Simulation summary

With PBE0, we obtain for rhombohedral AgTaO3 (space group R3c, No. 161) a volume of 12.2 Å³ per atom. Experimentally, it has a volume of 12.10 Å³/atom (diffraction). Calculations on zincblende GaN (space group F-43m, No. 216) with MS2 yield a volume of 11.5 Å³ per atom. Measurements on GaN (P63mc) find a volume of 11.52 Å³/atom (diffraction). With revPBE+D3, we obtain for Pd(IO3)2 (space group Pbca, No. 61) a volume of 14.8 Å³ per atom. Measurements on it find a volume of 14.76 Å³/atom (293 K, diffraction). With BEEF-vdW, we obtain for CeS (space group Fm-3m, No. 225) a volume of 24.6 Å³ per atom. In experiments on it, the volume is 24.11 Å³/atom (diffraction). Calculations on spinel Er2CdS4 with DFT-PBE yield a volume of 25.2 Å³ per atom. In the lab, it shows a volume of 24.42 Å³/atom (diffraction). Calculations on Ca3Cr2Si3O12 (space group Ia-3d, No. 230) with vdW-DF3-opt2 yield a volume of 10.8 Å³ per atom. Experimentally, Ca3Cr2Si3O12 (Ia-3d) has a volume of 10.79 Å³/atom (diffraction). With vdW-DF3-opt2, we obtain for cubic perovskite RbCoF3 a volume of 13.9 Å³ per atom. Calculations on chalcopyrite LiGaTe2 (space group I-42d, No. 122) with RPBE yield a volume of 32.2 Å³ per atom. With BEEF-vdW, we obtain for orthorhombic InVO4 a volume of 14.3 Å³ per atom. Measurements on it find a volume of 13.53 Å³/atom (diffraction). With DFT (LDA), we obtain for marcasite-type OsSb2 a volume of 20.9 Å³ per atom. Measurements on it find a volume of 21.24 Å³/atom (298 K, diffraction). With vdW-DF-cx, we obtain for antifluorite Mg2Sn (space group Fm-3m) a volume of 25.8 Å³ per atom. In experiments on it, the volume is 25.80 Å³/atom (diffraction). Calculations on full-Heusler Co2FeGa with vdW-DF3-opt2 yield a volume of 11.4 Å³ per atom. As measured, it has a volume of 11.80 Å³/atom (diffraction). Calculations on rocksalt AgCl (space group Fm-3m, No. 225) with HSEsol yield a volume of 20.6 Å³ per atom. As measured, it has a volume of 21.33 Å³/atom (diffraction). With DFT-r2SCAN, we obtain for Cu3Au-type ScPt3 a volume of 15.7 Å³ per atom. In the lab, ScPt3 (Pm-3m) shows a volume of 15.45 Å³/atom (diffraction). Calculations on rock-salt YS (space group Fm-3m) with PBE+D3 yield a volume of 20.4 Å³ per atom. As measured, it has a volume of 20.65 Å³/atom (diffraction). With DFT-PBE, we obtain for MgB4 (space group Pnma, No. 62) a volume of 8.9 Å³ per atom. Experiment gives it a volume of 9.04 Å³/atom (diffraction). Calculations on ErAu2 (space group I4/mmm, No. 139) with r2SCAN+rVV10 yield a volume of 19.9 Å³ per atom. In experiments on it, the volume is 19.94 Å³/atom (diffraction). Calculations on cubic Laves phase CaAl2 with LAK yield a volume of 21.1 Å³ per atom. Measurements on it find a volume of 21.49 Å³/atom (diffraction). With DFT (LDA), we obtain for YbB6 (space group Pm-3m) a volume of 9.6 Å³ per atom. Calculations on CaAlSiN3 (space group Cc, No. 9) with DFT-PBEsol yield a volume of 11.7 Å³ per atom. Calculations on Ba2SmInSe5 (space group Cmc2_1, No. 36) with rev-vdW-DF2 yield a volume of 30.0 Å³ per atom. As measured, it has a volume of 29.67 Å³/atom (153 K, diffraction). Calculations on TaNi3 (space group P2_1/m, No. 11) with AM05 yield a volume of 11.8 Å³ per atom. As measured, TaNi3 (Pmmn) has a volume of 12.22 Å³/atom (diffraction). Calculations on Na2Ga2GeS6 (space group Fdd2, No. 43) with DFT-r2SCAN yield a volume of 23.7 Å³ per atom. Measurements on Na2Ga2GeS6 (Fdd2) find a volume of 23.31 Å³/atom (293 K, diffraction). Calculations on V5Si3 (space group I4/mcm, No. 140) with r2SCAN-L yield a volume of 12.9 Å³ per atom. Experimentally, it has a volume of 13.21 Å³/atom (diffraction).